First-principles data

Within the RPA on the bulk modulus (on r2SCAN's orbitals), wolframite-type MgO4W (P2/c) is found to have a RPA bulk modulus of 151 GPa. In the lab, it shows a bulk modulus of 144 GPa (single crystal, high-pressure single-crystal diffraction of Macavei and Schulz).
Cu2LiO2 (Pnma) was studied in r²SCAN, where its incompressibility equals 101 GPa.
A (310)-oriented surface of I2Se (P42/mnm) was studied in r2SCAN+rVV10, where its surface energy equals 0.1 J/m².
Within r2SCAN+U, FeO8W2Y (P-1) is found to have an incompressibility of 152 GPa.
Within HSE, P3SbSn2Zn2 (C2) is found to have a net spin moment of 0.0 Bohr magnetons per atom.
Within r²SCAN, the (110) surface of LiCaSb (F-43m) is found to have a surface energy of 0.6 J/m².
AlO9Ta3 (P-6c2) was studied in an optimally tuned hybrid (PBE-based), where its tuned short-range exact-exchange mixing parameter equals 28.5 % and its Wannier spread Ω of the orbital used for tuning equals 1.01 Å².
Within HSE06, with r2SCAN's spin-orbit correction, O6SnTi2 (Pbcn) (light: sun, lifetime: 1, gap: HSE06, bands: semilocal) is found to have a calculated bandgap of the PV cell absorber of 4.25 eV.
GeLi2MnO4 (Pmn21) was studied in r2SCAN+U, where its incompressibility equals 88 GPa.
Within r²SCAN, CaH2 (Fm-3m) is found to have a formation energy per atom of -0.6 eV per atom. As measured, CaH2 (orthorhombic, Pnma) has a formation enthalpy of -181.5 kJ/mol.
Within r2SCAN+rVV10, Cu2SiTe3 (Cc) is found to have a ρ of 5.82 g/cm³, an energy above the convex hull of competing phases of 21 meV/atom and an energy of cohesion of 3.52 eV per atom. When Cu2SiTe3 (cubic or tetragonal) is measured, the density is 5.47 g/cm³ (300 K).
Within r²SCAN, B3CuLi3O7 (P-1) is found to have a volume per atom of 10 Å3/atom.
Within r²SCAN, Cd2P3SbSi2 (C2) is found to have an incompressibility of 72 GPa.
Within r²SCAN, a (110)-oriented surface of NRu (F-43m) is found to have a surface energy of 1.1 J/m².
Within r2SCAN, harmonic, S4Zr3 (Cmmm) is found to have a r2SCAN wavenumber of the lowest Γ-point optical phonon (negative when imaginary) of -123 cm-1, a largest vibrational wavenumber at the Brillouin-zone centre (r2SCAN, LO shift omitted) of 376 cm-1, a lowest cell-doubling phonon frequency (r2SCAN, negative if imaginary) of -100 cm-1, a largest imaginary phonon frequency (r2SCAN, given as negative, 0 if none) of -123 cm-1 and a r²SCAN maximum phonon frequency ω_max of 376 cm-1.
CoNb4Pt3 (Pmm2) was studied in r²SCAN, where its ρ equals 13.27 g/cm³, its energy above the convex hull of competing phases equals 62 meV/atom, its energy of cohesion equals 6.44 eV per atom and its density of states at the Fermi level equals 0.66 per eV per atom.
A (20-1)-oriented surface of KS8Y5 (C2/m) was studied in r²SCAN, where its surface energy equals 0.4 J/m².
wurtzite LiBr (P63mc) was studied in r2SCAN+rVV10, where its largest principal effective mass of holes equals 3.42 m_0, its VB1–VB2 splitting at the VBM equals 0.07 eV, its smallest separation ΔE_min to the next band for near-edge hole states equals 0.00 eV and its splitting between the spin-up and spin-down valence band maxima equals 0.00 eV.
Ra2Cu2VF12 (P-1) was studied in r2SCAN+U, where its calculated minimum direct band gap equals 1.55 eV.
Within r²SCAN, SbSiTe3 (R-3) is found to have an incompressibility of 17 GPa.
NiSb3Ti5 (P63/mcm) was studied in r²SCAN (remark: the magnetic order is undecided), where its largest atomic magnetic moment equals 0.19 Bohr magnetons, its μ0M equals 0.00 T, its abs(P(EF)) equals 0.00 % and its energy of the lowest non-ferromagnetic order relative to the ferromagnetic state equals 0.0 meV per magnetic atom.
CuN2P (I-42d) was studied in AFQMC on cohesion (with the RPA's size correction), where its AFQMC cohesive energy equals 4.49 eV per atom and its fraction of the cohesive energy due to electron correlation equals 54 %.
N3PTi (C2/c) (no spin) was studied in r²SCAN, where its volume per atom equals 10 Å3/atom.
Within r²SCAN, a (101)-oriented surface of HLi2O8P2Sc (P21) is found to have an ionization potential of 7.3 eV.
Within r2SCAN with the coupling to phonons, N4ScTi3 (R-3m) is found to have an electronic specific heat coefficient γ calculated with r2SCAN of 10.13 mJ/(mol K²).
BrNdRu (C2/m) was studied in vdW-DF-cx (remark: 4f levels left out), where its calculated band-gap energy equals 0.0 eV.
Within r2SCAN+U, SrV3O9 (C2221) is found to have a modulus of elasticity in shear of 11 GPa and a modulus of elasticity of 30 GPa.
GeNV2 (P63/mmc) was studied in r²SCAN, where its volume per atom equals 12 Å3/atom.
Within HSE, Mn3Se2S4 (P21/c) is found to have a calculated band-gap energy of 1.8 eV.
Within r²SCAN, FeCo4 (I4/m) is found to have a formation energy per atom of -0.1 eV per atom.
Within HSE, GdY3V4O16 (C222) is found to have a calculated band gap including spin-orbit coupling of 4.48 eV.
Within r²SCAN, F6NbRb (R-3) is found to have a formation energy per atom of -3.4 eV per atom.